Computed values

BrCrS (#216)
functional: HSE06
wavenumber of the most intense infrared band (HSE06): 334 1/cm
HSE06 IIR of the most intense line: 273 km/mol per formula unit
volume-normalized sum of all IR mode intensities calculated with HSE06: 7.69 km/mol per Å³
strongest IR line intensity normalized to the sum of all IR intensities, calculated with HSE06: 52 %
frequency of the highest optical mode at Γ calculated with the HSE06 hybrid functional, neglecting LO–TO splitting: 362 1/cm
expt.: BrCrS (orthorhombic layered, Pmmn): highest zone-centre phonon = 367.5 cm⁻¹ (single crystal, Raman scattering)

chalcopyrite CuGaS₂
functional: r2SCAN+rVV10
formation energy per atom: -0.7 eV per atom

CaGeSe₂ (#6)
functional: PBEsol, Reuss's bound at 300 K
PBEsol Reuss bulk modulus KR at room temperature: 41.3 GPa

Pr10Sb3Te3 (P-62m)
functional: r2SCAN+rVV10
V/N: 31 Å³ per atom

BN₂Zr₄ (#12), spin-orbit: if heavy
functional: phonons alone in r2SCAN, at 300 K
electron-phonon resistivity ρe-ph at room temperature: 38.16 micro-ohm cm
conduction-electron mean free path at room temperature calculated with r2SCAN plus any correction for spin-orbit interaction: 5.8 nm

Pm₃Te₂Tl (#15)
functional: r2SCAN+rVV10
phonon mean free path at 50% cumulative lattice thermal conductivity at room temperature (BTE, r2SCAN): 48.8 nm
four-phonon contribution to the total scattering rate of heat-carrying phonons at room temperature (BTE, r2SCAN): 11.9 %
κL enhancement of the isotopically pure crystal over natural abundance at room temperature in r2SCAN with van der Waals interactions: 1.2 %

Tm-123 (Ba₂Cu₃O₇Tm)
functional: PBEsol
theoretical density: 7.46 g/cc
energy relative to the most stable decomposition products: 10 meV/atom
N(EF): 0.28 per eV per atom

SSeTl(0 2 1) (#5)
functional: r2SCAN+rVV10
surface formation energy: 0.2 J m⁻²

diamond-cubic Ge(1 0 0) (#227)
functional: r2SCAN
surface formation energy: 1.1 J m⁻²
expt.: Ge (Fd-3m): surface energy = 1.06 J/m² ({111} implied)

Cu3PSe2S2 (Pmn21)
functional: r2SCAN
bulk modulus K: 79 GPa

CuGeSi₂Sr₂ (#69)
functional: r2SCAN+rVV10
G-modulus: 53 GPa
Young's modulus E: 125 GPa

Sc3AgS (Pnma), (110) surface
functional: r2SCAN
workfunction: 3.3 eV